Computed values

Formula & Space group & Case & Method & Remark & Result & observed \\
\hline
Ba$_{3}$Ti$_{2}$SnO$_{9}$ & No. 65 & - & PBEsol+U & doubtful & electron effective mass m* 1.43 m₀ & - \\
wurtzite SiGe & P63mc & - & revPBE & - & formation enthalpy 0.1 eV/atom & - \\
cubic BaTiO$_{3}$ & No. 221 & -3.6% uniaxial strain along [110] & DFT (LDA) & - & electron effective mass m* 0.53 m₀ & unstrained BaTiO3 (phase not stated): electron mass = 10 m_e (smallest effective mass, slightly oxygen-deficient) \\
PbFCl-type BaFI & - & - & DFT-PBEsol & - & lowest zone-center optical phonon frequency (negative if imaginary) 65.98 cm-1; average electronic part of the relative permittivity 3.903; isotropically averaged refractive index n(λ → ∞) 1.976; birefringence n$_{∥}$ − n$_{⊥}$ relative to the optic axis -0.048 & - \\
K$_{2}$PdF$_{4}$ & No. 139 & - & MACE-MPA-0 (machine-learned potential) & - & cell volume per atom 18 Å³ per atom & - \\
CdSe & P63/mmc & on the lattice of CdS & DFT-PBEsol & - & average nearest-neighbor distance ⟨d$_{NN}$⟩ 2.720 Å; average distance from the Se site to its 6 nearest neighbors 2.720 Å & - \\
Cr$_{6}$Co$_{7}$Ga$_{16}$ & No. 225 & - & DFT-PBE & - & a-axis length 11.70 Å & - \\
PdAuPb4 & I422 & +2.4% biaxial strain in the (001) plane & DFT-r2SCAN & - & cell volume per atom 25 Å³ per atom & - \\
GeSiO4 & Cmmm & +2.4% uniaxial strain along [100] & DFT-PBE & - & a-axis length 6.273 Å; b lattice parameter 6.222 Å; cell parameter along the c axis 2.778 Å; ρ$_{calc}$ 5.045 g/cm3; average nearest-neighbor distance ⟨d$_{NN}$⟩ 1.837 Å; minimum first-shell distance around O 1.798 Å & - \\
PtPdGe2 & Pmc21 & - & DFT-PBEsol & - & DOS near E$_{F}$ (about ±0.2 eV) 0.279 states/eV per atom & - \\
Pb$_{2}$GeSe$_{3}$ & No. 156 & P3m1 order with 33% unlike pairs & DFT-PBE & doubtful: the cells may differ in a second way, such as a distortion that only some of them made, so their differences needn't come from the stated change & calculated band gap 0.4 eV & - \\
LiBiF6 & R-3 & - & DFT-r2SCAN & - & electron effective mass m* 1.23 m₀ & - \\
Ge$_{5}$SiN$_{8}$ & No. 6 & -2.4% biaxial strain in the (001) plane & PET-OMat-S (machine-learned potential) & - & cell volume per atom 12 Å³ per atom & - \\
RuAl$_{2}$N$_{3}$ & No. 59 & - & DFT-PBEsol & - & DOS near E$_{F}$ (about ±0.4 eV) 0.323 states/eV per atom & - \\
Ti$_{2}$V$_{2}$GeSi & No. 99 & - & DFT-r2SCAN & - & DOS near E$_{F}$ (about ±0.2 eV) 0.536 states/eV per atom & - \\
ZrHf3Si4 & Pmmm & - & DFT-PBEsol & - & DOS near E$_{F}$ (about ±0.2 eV) 0.434 states/eV per atom & - \\
K$_{4}$CdP$_{2}$ & No. 166 & -0.8% uniaxial strain along [11-20] & MS2 & - & electron effective mass m* 0.29 m₀ & - \\
MgO & Fm-3m & - & DFT-r2SCAN & - & G$_{Hill}$ 138.5 GPa; aggregate Young's modulus Y (VRH) 327.1 GPa; Poisson's ratio ν$_{H}$ in the Hill approximation 0.181; longitudinal acoustic velocity (polycrystalline average) 9.901 km/s; transverse acoustic velocity v$_{T}$ in polycrystalline form 6.179 km/s; Debye temperature from elastic constants 966.4 K & shear modulus = 131 GPa, Young's modulus = 310 GPa (ceramic, 298 K), Poisson's ratio = 0.182 (rock salt, 298 K, Hill average of single-crystal elastic constants, ultrasonic pulse), longitudinal speed of sound = 9.67 km/s (rock salt, 300 K, Hill average of single-crystal constants, ultrasonic pulse), transverse speed of sound = 5.76 km/s (293 K), Debye temperature = 950 K (calorimetric, from low-temperature heat capacity) \\
Ga$_{3}$As$_{2}$Sb & No. 119 & on the lattice of Al3As2Sb & HSE03 & - & calculated lowest direct bandgap 0.633 eV & - \\
B1 NaI & - & - & HSE06@PBE & - & calculated band gap 4.6 eV & band gap = 5.9 eV (at an uncertain temperature) \\
In$_{4}$TeSe$_{2}$S & No. 160 & -0.75% biaxial strain in the (0001) plane & PBE+D3(BJ) & - & cell volume per atom 30 Å³ per atom & - \\
rutile (TiO$_{2}$) & - & +1% biaxial strain in the (001) plane & DFT-PBEsol & - & a-axis length 4.640 Å; cell parameter along the c axis 2.924 Å; ρ$_{calc}$ 4.212 g/cm3; average nearest-neighbor distance ⟨d$_{NN}$⟩ 1.944 Å; minimum first-shell distance around O 1.944 Å; maximum first-shell O–neighbour separation r$_{max}$ 2.000 Å & unstrained TiO2 (rutile, P42/mnm): a = 4.585, c = 2.953 Å, density = 4.17 g/cm³ \\
Ga$_{3}$AlSb$_{3}$As & No. 160 & - & DFT-PBEsol & doubtful & DOS near E$_{F}$ (about ±0.2 eV) 0.031 states/eV per atom & - \\
CuGeAlAs$_{2}$ & No. 47 & - & DFT-PBE & - & ρ$_{calc}$ 5.100 g/cm3; average nearest-neighbor distance ⟨d$_{NN}$⟩ 2.590 Å; a-axis length 3.664 Å; b lattice parameter 3.798 Å; cell parameter along the c axis 7.324 Å; average distance from the Ge site to its 8 nearest neighbors 2.656 Å & - \\